Simulation summary

Crystal; Symmetry; Case; Method; Result; expt.
trirutile-type Ta2MgO6; -; ε_[001] = +2.4%, uniaxial; HSE06@PBE; theoretical band gap 4.80 eV; unstrained Ta2MgO6 (P42/mnm): band gap = 4.28 eV (absorption edge in optical transmission)
orthorhombic strontium iron gallium oxide Sr2FeGaO5; Fmmm; -; DFT (r2SCAN); largest atomic spin magnetic moment 4.000 Bohr magnetons; -